Computed values

In experiments on GeO2 (rutile, P42/mnm), the band gap is 4.68 eV (10 K, optical absorption).
Task: estimate the PBEsol result for monoclinic germania.
Answer: calculated smallest direct gap 1.995 eV

Task: estimate the r2SCAN+SOC result for a neutral Ta-site vacancy in Ti₂TaB₆ (space group #162) (54 atoms/cell).
Answer: density of states within about 0.4 eV of the Fermi level 0.162 states/eV per atom

Q: What does r²SCAN give for Pd₆Sn₂Si (space group #189)?
A: The volume is 16.1 Å³ per atom.

Task: estimate the PBEsol result for the (001) face of BaAuGa (space group #198) (10.4 Å thin film).
Answer: density of states within about 0.2 eV of the Fermi level 0.607 states/eV per atom